First-principles data

| Crystal | Space group | Case | Functional | Remark | Result | observed |
|---|---|---|---|---|---|---|
| AlBN2 | Pmn21 | at 8 GPa | vdW-DF3-opt1 | - | computed E_g^dir 4.602 eV | - |
| Ca2HfZrSb3P | Pm | - | PET-MAD-S 1.6 (machine-learned potential) | - | formation energy -1.04 eV/atom | - |
| KCaP | P-62m | - | HSE06 hybrid DFT | doubtful: it includes the strain energy of another functional's geometry | formation energy -0.51 eV/atom | - |
| ZrSiO4 | I41/amd | - | r2SCAN-L | - | cell volume per atom 11.0 Å3/atom | volume 10.90 Å³/atom (diffraction) |
| SnSTe | C2/m | -0.8% biaxial strain in the (100) plane | r2SCAN meta-GGA | - | computed band-gap energy 0.00 eV | - |
| HfZrO4 | Cmmm | at 12 GPa | DFT-LDA | - | cell volume per atom 11.7 Å3/atom | - |
| Ga2CS | I-42d | -3.6% biaxial strain in the (100) plane | PET-OMAD-S (machine-learned potential) | - | cell volume per atom 15.0 Å3/atom | - |
| SrMgAgSi2 | I-4m2 | - | SG4 | - | cell volume per atom 20.4 Å3/atom | - |
| LiInS | Cmcm | - | HSE06 hybrid DFT | - | computed E_g^dir 0.698 eV; harmonic average of the effective mass of holes over crystal directions 0.148 m₀ | - |
| TaMoPt6 | P-6m2 | - | AM05 | - | DOS near E_F (about ±0.2 eV) 0.545 states/eV per atom | - |
| Sr2PtGe | Amm2 | - | r2SCAN meta-GGA | - | λ_e-ph 0.436; electronic mean free path ℓ at 300 K 4.500 nm | - |
| CaBeSi2As4 | I-4 | - | r2SCAN meta-GGA | - | formation energy -0.29 eV/atom | - |
| Sr2MnO3 | Immm | +0.5% uniaxial strain along [010] | SevenNet-0 (machine-learned potential) | - | energy relative to the unstrained structure 0.139 meV/atom; uniaxial tensile stress (negative in compression) 0.565 GPa | - |
| LaLuAg2Cu2Zn6 | Imm2 | - | HSEsol | - | cell volume per atom 17.1 Å3/atom | - |
| SnHfSiGeO7 | P1 | -3.6% uniaxial strain along [001] | DFT (PBEsol) | - | computed band-gap energy 2.91 eV | - |
| AuCuSb2 | Amm2 | - | DFT (PBEsol) | - | frequency of the lowest Γ-point optical mode (negative values denote imaginary frequencies) 62.37 cm⁻¹; λ_e-ph 0.341; electronic mean free path ℓ at 300 K 12.79 nm | - |